Simulation summary

trigonal CSi in P3m1, -1.5% isotropic strain within the (10-10) plane by GFN1-xTB (tight binding) → calculated E_gap 2.16 eV; vs expt.: unstrained CSi (phase not stated): band gap 3.26 eV
tetragonal InN3Y2 in I4/mmm by PET-OMat-S (machine-learned potential) (remark: without LO-TO splitting) → highest Γ-point phonon frequency 536 cm^-1
TaRu in R-3m by PW91 → mean atomic volume 16.4 Å^3/atom; vs expt.: TaRu (P4/mmm): volume 15.37 Å³/atom (diffraction)
trigonal Bi2LuO6Sc in P3m1 by DFT-PBE → mean atomic volume 14.0 Å^3/atom
rhombohedral AlAsGaSb in R3m by DFT (r2SCAN) (remark: doubtful) → electron band mass 0.22 m₀
monoclinic Ge3O8Si in C2/m by DFT-PBEsol → harmonic average of the effective mass of holes over crystal directions 1.276 m₀
orthorhombic GaIn2P3 in Imm2, +6.75% shear deformation between [010] and [001] by DFT-PBEsol → average nearest-neighbour interatomic distance 2.414 Å, distance from phosphorus to the closest atom in its first coordination shell 2.330 Å, longest P–X distance (X = first-shell neighbor) 2.576 Å
tetragonal CoLa2O6Sn in P4/mmm, at p = 6 GPa by DFT-PBEsol → cell length a 3.899 Å, lattice constant c 7.837 Å, density ρ 7.688 g/cm³, average nearest-neighbour interatomic distance 2.060 Å, distance from cobalt to the closest atom in its first coordination shell 1.897 Å, longest Co–X distance (X = first-shell neighbor) 1.949 Å
GeSi5N8 in I-4, +1.5% biaxial strain in the (100) plane by r2SCAN+D3(BJ)-ATM → electron band mass 0.80 m₀
PdNiGeSi in Pm, +1.5% biaxial strain in the (001) plane by DFT-PBE → electronic DOS in a window of about ±0.2 eV centered on the Fermi energy 0.254 states/eV per atom, elastic strain energy 3.836 meV per atom, mean in-plane normal stress in the tension-positive convention 2.695 GPa
B1 BaSe by PET-MAD-S 1.6+D3(BJ) (machine-learned potential) → mean atomic volume 36.0 Å^3/atom; vs expt.: volume 35.94 Å³/atom (diffraction)
orthorhombic MoTi in Cmmm, +1% [001] uniaxial strain by EAM (force field) (remark: doubtful: it relaxed to a cell whose proportions differ from the given one's by over 8%) → lowest zone-centre optic mode frequency (negative when imaginary) 110.1 cm^-1
orthorhombic CoHfNiY in Pmc2_1, +2.4% [100] uniaxial strain by DFT-PBE → mean atomic volume 17.8 Å^3/atom
monoclinic Al3MoTi4 in Cm, -3% isotropic strain within the (100) plane by DFT-PBEsol (remark: doubtful: the average over energy may be far from the value at the Fermi level itself, and can even change the other way) → electronic DOS in a window of about ±0.2 eV centered on the Fermi energy 0.895 states/eV per atom
tetragonal AgErOS in I-4m2 by hybrid DFT (HSE06) → calculated E_gap 0.00 eV
orthorhombic MoO4Se in Cmmm by PET-OMat-S (machine-learned potential) (remark: not the ground state) → mean atomic volume 12.0 Å^3/atom
tetragonal O6SnSr2Ti in P4/mmm by DFT (r2SCAN) (remark: doubtful: it includes the strain energy of another functional's geometry) → formation energy -2.99 eV per atom
monoclinic BInN4Sc2 in Cm, +0.75% isotropic strain within the (010) plane by RPBE (remark: doubtful: this method may have relaxed the cell to another structure than the given one) → calculated Eg (direct) 0.932 eV
cubic CMg2 in Fm-3m, -3.6% [001] uniaxial strain, lateral dimensions fixed by DFT-PBEsol → harmonic average of the effective mass of holes over crystal directions 0.375 m₀, elastic strain energy 16.32 meV per atom, uniaxial stress (+ tensile, − compressive) -11.17 GPa
TiTaO4 in I-4m2, +3% uniaxial strain along [100], other dimensions held by DFT-PBE → electronic DOS in a window of about ±0.2 eV centered on the Fermi energy 0.610 states/eV per atom, spin polarization ratio near the Fermi energy 86.91 %, maximum atom-resolved spin moment 0.672 μ_B, elastic strain energy 7.651 meV per atom, uniaxial stress (+ tensile, − compressive) 7.568 GPa
rhombohedral Bi2GePb in R3m by PET-MAD-S 1.6 (machine-learned potential) (remark: doubtful: it relaxed to a cell whose proportions differ from the given one's by over 8%) → single-crystal elastic constant C44 4.05 GPa
tetragonal AuMgPd6 in P4/mmm, +3% isotropic strain within the (110) plane by EAM (force field) → mean atomic volume 16.2 Å^3/atom
cubic F3KMn, AFM stacking of FM (110) layers by DFT-PBEsol → density ρ 3.469 g/cm³, average nearest-neighbour interatomic distance 2.255 Å; vs expt.: F3KMn (cubic perovskite, Pm-3m): density 3.409 g/cm³ (298 K, X-ray density)
rhombohedral MoWZn12 in R-3m by MACE-MPA-0 (machine-learned potential) → lowest zone-centre optic mode frequency (negative when imaginary) 61.16 cm^-1